DFT (r2SCAN) gives trigonal KGe$_2$H in P3m1, #156 a volume of 21.7 Å³ per atom. r²SCAN+rVV10 predicts that Sc(SCN)S in P4/nmm has a volume of 20.5 Å³ per atom. DFT (r2SCAN) predicts that trigonal Dy$_2$O$_2$Se in P-3m1, #164 has a volume of 17.2 Å³ per atom. r²SCAN+rVV10 gives TaNb2Te2 in I4/mmm a volume of 22.4 Å³ per atom. DFT (r2SCAN) predicts that Li3Sr3H7F2 in P4/mmm has a volume of 11.0 Å³ per atom. DFT (r2SCAN) predicts that tetragonal Rb$_4$UO$_5$ in I4, #79 has a volume of 20.9 Å³ per atom. DFT (r2SCAN) gives monoclinic RbGeH$_3$ in P2$_1$/m, #11 a volume of 18.9 Å³ per atom. DFT (r2SCAN) predicts that Ba2ScVO6 in Fm-3m has a volume of 13.0 Å³ per atom. DFT (r2SCAN) predicts that RbNaSiO3 in Pna21 has a volume of 14.4 Å³ per atom. DFT (r2SCAN) gives KF3 in R-3m a volume of 14.5 Å³ per atom. As measured, Ca4TiN4 (P-1) has a volume of 15.77 Å³/atom (diffraction). DFT-PBEsol predicts that triclinic Ca$_4$TiN$_4$ in P-1, #2 has a volume of 15.3 Å³ per atom. DFT (r2SCAN) predicts that rhombohedral RhH$_2$ in R-3m, #166 has a volume of 6.9 Å³ per atom. DFT (r2SCAN) predicts that orthorhombic Ta$_3$SnH$_2$ in Ama2, #40 has a volume of 13.1 Å³ per atom. DFT (r2SCAN) gives tetragonal ordered Mg$_{0.8}$Zn$_{0.2}$PtGe in I-4, #82 a volume of 18.1 Å³ per atom. Measurements on LiAuS (Fddd) find a volume of 18.69 Å³/atom (153 K, diffraction). vdW-DF-cx predicts that LiAuS in Cmcm has a volume of 19.1 Å³ per atom. r²SCAN+rVV10 gives RbCd2Sb2 in P-3m1 a volume of 33.5 Å³ per atom. DFT (r2SCAN) predicts that orthorhombic KBa$_2$Ta$_3$O$_{10}$ in Amm2, #38 has a volume of 15.2 Å³ per atom. DFT-PBE predicts that cubic Ac$_2$MgTl in Fm-3m, #225 has a volume of 35.2 Å³ per atom. In experiments on KNaTe (Pnma), the volume is 33.78 Å³/atom (diffraction). r²SCAN+rVV10 predicts that orthorhombic KNaTe in Pnma, #62 has a volume of 33.2 Å³ per atom. DFT (r2SCAN) predicts that tetragonal Sr$_3$ZnTa$_2$O$_9$ in P4/mmm, #123 has a volume of 13.3 Å³ per atom. DFT (r2SCAN) predicts that orthorhombic MoFeGa$_6$ in Pmn2$_1$, #31 has a volume of 17.8 Å³ per atom. r²SCAN+rVV10 gives tetragonal Cs$_2$OsO$_2$F$_4$ in I4/mmm, #139 a volume of 19.8 Å³ per atom. DFT (r2SCAN) predicts that orthorhombic Ba$_2$LaGaO$_5$ in Ama2, #40 has a volume of 16.3 Å³ per atom. When MoO3 (Pnma) is measured, the volume is 12.69 Å³/atom (diffraction). DFT (r2SCAN) gives orthorhombic MoO$_3$ a volume of 13.0 Å³ per atom.